First-principles data

Cd₂CuTi (space group P4/mmm), external pressure of 16 GPa by PBE => theoretical band gap 0.0 eV
ordered Hf₀.₂₅Zr₀.₇₅O₂ (space group Pmm2) by vdW-DF-cx (remark: doubtful) => hole effective mass (harmonic mean over directions) 1.564 m_e
Ti2HfCN2 (space group Imm2) by LDA => DOS within ~0.2 eV of EF 0.361 states/eV per atom
minrecordite (CaZnC₂O₆) by r²SCAN => heat of formation -2.0 eV/atom
MoSbBr (space group P6̄m2) by rev-vdW-DF2 => heat of formation 0.0 eV/atom
Sr₂HfSnO₆ (space group P4/mmm), external pressure of 5 GPa by PET-OMat-S (machine-learned potential) => atomic volume 14 Å3/atom
BAs (space group P-6m2) by r²SCAN+rVV10 => theoretical band gap 0.7 eV; vs observed: BAs (cubic (zinc blende), F-43m): band gap = 1.82 eV (single crystal, 300 K, UV-visible absorption)
In₃Sn₂ (space group Fmmm), ε_biax = +2.4% in the (001) plane by PBE => DOS within ~0.2 eV of EF 0.506 states/eV per atom
In₂FeF₄ (space group I4/mmm) by LDA+U => theoretical band gap 0.0 eV
Y₃TlZnP₄ (space group P4̄3m) by LDA => atomic volume 28 Å3/atom
Cu₂O (space group Pn3̄m) by PBEsol => minimum optical phonon frequency ω_min at the Γ point (imaginary modes negative) 62.90 cm-1
LiNbCl₆ (space group R3̄) by LDA => hole effective mass (harmonic mean over directions) 1.068 m_e